1. LiBi3 [Pmmm]: r²SCAN volume 29.4 Å³/atom
2. Sm$_3$NbO$_7$ [P2$_1$/c], temperature: 300: r²SCAN share of the heat-carrying phonons' scattering that is by four-phonon collisions at 300 K by the Boltzmann equation in r2SCAN 11.5 %, free path beyond which half of the heat is carried at 300 K by the Boltzmann equation in r2SCAN 14.6 nm
3. YRh$_2$In(110) [Fm-3m]: r²SCAN surface energy 1.36 J/m2
4. BaCdTi$_2$O$_6$(100) [Fm-3m]: r²SCAN (remark: perhaps lowered by a distortion) surface energy 0.87 J/m2
5. orthorhombic ruthenium ditelluride, temperature: 600, bands: hse06, carriers: electrons, doping: 19: strained cells' levels (r2SCAN, without spin-orbit coupling) electrons' deformation potential 3.3 eV
6. LiPN2 [I-42d], temperature: 300: Boltzmann equation in the hybrid HSE06 mean lattice thermal conductivity at 300 K by the Boltzmann equation in HSE06 44.04 W/(m K), lattice thermal conductivity in HSE06 at 300 K in the worst direction 42.0 W/(m K), ratio of the best direction's lattice thermal conductivity to the worst's at 300 K by the Boltzmann equation in HSE06 1.16, mean width of the phonons, as a share of their frequency, at 300 K by the Boltzmann equation in HSE06 0.52 %, share of the lattice thermal conductivity that is tunnelling between modes at 300 K by the Boltzmann equation in HSE06 0.92 %
7. In$_6$TeO$_{12}$ [R-3]: r²SCAN volume 12.3 Å³/atom
8. NaLaAl4Si4 [C2/m, No. 12]: r²SCAN volume 21.5 Å³/atom
9. BaBi$_2$ [I4/mmm]: r2SCAN+rVV10 computed band gap 0.00 eV
10. TaVO$_4$ [I4$_1$/a]: r2SCAN+U density 7.35 g/cm³, energy above competing phases 8 meV/atom
11. BeIn$_2$S$_4$ [Fd-3m]: r2SCAN+rVV10 volume 19.6 Å³/atom
12. Ag$_2$ZnSiTe$_4$ [I-4], temperature: 300: Boltzmann equation in r2SCAN+rVV10 mean lattice thermal conductivity at 300 K by the Boltzmann equation in r2SCAN 1.03 W/(m K), lattice thermal conductivity in its worst direction at 300 K by the Boltzmann equation in r2SCAN 0.98 W/(m K), ratio of the best direction's lattice thermal conductivity to the worst's at 300 K by the Boltzmann equation in r2SCAN 1.07, mean width of the phonons, as a share of their frequency, at 300 K by the Boltzmann equation in r2SCAN 3.87 %, share of the lattice thermal conductivity that is tunnelling between modes at 300 K by the Boltzmann equation in r2SCAN 8.98 %
13. Mo$_3$Te$_2$Se$_4$ [C2/c]: r2SCAN+rVV10 formation energy -0.59 eV/atom
14. CaFe$_2$As$_2$ (Ca122) [P-3m1]: r²SCAN largest atomic moment 3.07 μB, magnetisation 0.00 T, size of the spin polarisation at Fermi level 0.00 %, lead of parallel spins over the best other order -135 meV per magnetic atom; vs measured: CaFe2As2 (orthorhombic low-temperature phase, Fmmm): ordered moment = 0.8 μB (single crystal, for Fe, neutron diffraction)
15. PtGeO$_4$ [Fdd2]: HSE06 computed least direct gap 2.86 eV
16. InGa$_5$S$_8$ [Cc], temperature: 300: r2SCAN+rVV10 lattice thermal conductivity in its best direction at 300 K by the Boltzmann equation in r2SCAN 0.94 W/(m K), mean lattice thermal conductivity with one isotope of each element at 300 K by the Boltzmann equation in r2SCAN 0.81 W/(m K), share of the heat-carrying phonons' scattering that is by four-phonon collisions at 300 K by the Boltzmann equation in r2SCAN 30.0 %, free path beyond which half of the heat is carried at 300 K by the Boltzmann equation in r2SCAN 13.5 nm, lattice thermal conductivity along a at 300 K by the Boltzmann equation in r2SCAN 0.85 W/(m K), lattice thermal conductivity along b at 300 K by the Boltzmann equation in r2SCAN 0.83 W/(m K)
17. AlB2-type scandium diboride: PBEsol resistivity at 300 K of a square wire 8 nm wide 17.9 μΩ cm
18. YFe$_3$RhAs$_{12}$ [P2/c]: DD-r2SCANH with spin-orbit coupling computed band gap 0.32 eV
19. Ni6MnO8 [Fm-3m], temperature: 300: Boltzmann equation in PET-OMat, on a structure that the potential relaxed and DFT didn't share of the lattice thermal conductivity that is tunnelling between modes at 300 K by the Boltzmann equation in a learned potential 3.64 %, share of the heat-carrying phonons' scattering that is by four-phonon collisions at 300 K by the Boltzmann equation in a learned potential 5.2 %, free path beyond which half of the heat is carried at 300 K by the Boltzmann equation in a learned potential 73.6 nm, lattice thermal conductivity along a at 300 K by the Boltzmann equation in a learned potential 13.18 W/(m K), lattice thermal conductivity along b at 300 K by the Boltzmann equation in a learned potential 13.18 W/(m K), lattice thermal conductivity along c at 300 K by the Boltzmann equation in a learned potential 13.18 W/(m K)
20. V$_2$WO$_8$ [Cm]: DD-r2SCANH with spin-orbit coupling computed band gap 3.01 eV
21. V$_2$WC$_3$ [P6$_3$/mmc]: r²SCAN volume 9.5 Å³/atom
22. Ba$_2$Mg$_3$F$_{10}$ [C2/m]: r²SCAN shear modulus 38 GPa, Young's modulus 98 GPa
23. Li$_2$CuVSe$_2$S$_2$ [Pmn2$_1$]: r²SCAN volume 21.0 Å³/atom
24. AlSiC$_2$ [P-4m2]: r²SCAN spin polarisation of the current, negative for the minority spin 0.00 %, lowest plasma frequency of any direction 1.86 eV, highest plasma frequency of any direction 5.32 eV, resistivity times mean free path 14.8 10⁻¹⁶ Ω m², resistivity times mean free path, along the best axis 10.7 10⁻¹⁶ Ω m², resistivity times mean free path, along the worst axis 60.0 10⁻¹⁶ Ω m²